1. rhombohedral Au3GaAl8 in R3m, #160: r2SCAN ΔEf -0.30 eV atom⁻¹
2. tetragonal Rh3Nb4O14 (110) surface in P42/mnm, #136: r2SCAN work function Φ 5.61 eV
3. LaFe7O12 in Im-3: r2SCAN+U ΔEf -1.86 eV atom⁻¹
4. trigonal Zr3Co5Si in P-3m1, #164: r2SCAN ΔEf -0.38 eV atom⁻¹
5. monoclinic B2TeF6 in C2, #5: a fit to the RPA's screening (on r2SCAN's bands) range-separation parameter of the model dielectric function 1.09 Å⁻¹
6. Zn18Ga3Al20As19S20 in Cm, (010) surface: r2SCAN specific surface energy 0.63 J m⁻²
7. TaNb3N4 in P-6m2, (21-30) surface: r2SCAN specific surface energy 3.10 J m⁻²
8. cubic Co10GeB3 (111) surface in Fm-3m, #225: r2SCAN C adsorption energy (r2SCAN) 2.58 eV, adsorption energy of CH3 calculated with the r²SCAN functional 0.32 eV, r²SCAN adsorption energy difference ΔE_C − ΔE_CH3 2.26 eV
9. orthorhombic PdSe2, start: HSE06: G₀W₀@HSE06 minimum direct energy gap Eg from HSE06-based G₀W₀ 1.37 eV, minimum direct gap minus fundamental gap (G0W0 on HSE06) 0.64 eV
10. monoclinic LaLuO3 in Cm, #8: r2SCAN ρ 8.08 g/cm³, energy relative to the most stable decomposition products 60 meV/atom, crystal binding energy relative to isolated atoms 7.08 eV atom⁻¹
11. Li3As4O12 in P-1: r2SCAN B0 101 GPa
12. monoclinic CaReO4 in P21/c, #14: r2SCAN mean atomic volume 13.4 Å³/atom
13. monoclinic Ba32Y15IrO48F16 in Cm, #8: r2SCAN magnetic moment per atom 0.00 μ_B/atom
14. LiAl7As6S2 in Pbam: r2SCAN+rVV10 ΔEf -0.80 eV atom⁻¹
15. Lu2Pd in I4/mmm: r2SCAN+rVV10 ΔEf -0.58 eV atom⁻¹
16. monoclinic BiScO4 (11-1) surface in P2/c, #13: the study of adsorption in HSE06 (starting from r2SCAN's structures) E_ads(H) from HSE06 -2.81 eV
17. HgZn3Si4As8 in P2221, (021) surface: r2SCAN specific surface energy 0.73 J m⁻²
18. monoclinic Si2O3Se in C2, #5: r2SCAN+rVV10 ρ 2.98 g/cm³, crystal binding energy relative to isolated atoms 5.80 eV atom⁻¹
19. wolframite-type ZnWO4 (010) surface: r2SCAN E_vac − E_VBM 7.46 eV
20. monoclinic Li2Sr3(O2)4 in C2/m, #12: HSE06 mean atomic volume 12.6 Å³/atom
21. trigonal Zr2TaWC3N in P3m1, #156: r2SCAN ρ 10.78 g/cm³, crystal binding energy relative to isolated atoms 7.76 eV atom⁻¹, DOS at EF 0.03 per eV per atom
22. orthorhombic Mn10RhPd33I2 in Amm2, #38: r2SCAN (remark: the magnetic order is undecided) maximum on-site magnetic moment 4.21 μB, magnetisation μ0M 0.18 T, magnitude of the spin polarisation P at the Fermi energy 8 %, E(lowest non-FM order) − E(FM) -31 meV per magnetic atom
23. hexagonal PrRh4Hg2B2 in P6/mmm, #191: r2SCAN mean atomic volume 16.3 Å³/atom
24. calcite-type VBO3, vacancy: V: r2SCAN, with the LDA for the positron perfect-crystal positron annihilation lifetime 136 ps, positron weight inside a 2 Å radius of the vanadium vacancy centre 79 %
25. monoclinic LiScU2O4Cl8 in C2/m, #12: r2SCAN+rVV10 rigidity modulus 14 GPa, Young's modulus E 35 GPa
26. Ir8Pd3Hg4Ga3Al6 in Pmm2: r2SCAN ρ 13.82 g/cm³, crystal binding energy relative to isolated atoms 4.89 eV atom⁻¹, DOS at EF 0.24 per eV per atom
27. Zr2Si3Te in Cmcm, (010) surface: r2SCAN (remark: on (010), next to Te and Zr) energy barrier for dissociating gaseous H2 on the surface (r²SCAN) 2.03 eV, energy of the H2 dissociation transition state with the r2SCAN functional 2.03 eV
28. orthorhombic MoNiPd (111) surface in Pmmn, #59, non-spin-polarized: r2SCAN specific surface energy 2.30 J m⁻²
29. tetragonal CaCuF4 in I4/mcm, #140: r2SCAN+rVV10 mean atomic volume 12.3 Å³/atom [experiment: volume = 12.43 Å³/atom (diffraction)]
30. tetragonal Ba2CuScO3Te in P4/nmm, #129: r2SCAN+rVV10 magnetic moment per atom 0.00 μ_B/atom
31. orthorhombic Pd5Au4Sn (131) surface in Cmmm, #65: PBEsol work function Φ 5.00 eV
32. tetragonal CoPtH in P4/mmm, #123: r2SCAN ΔEf 0.04 eV atom⁻¹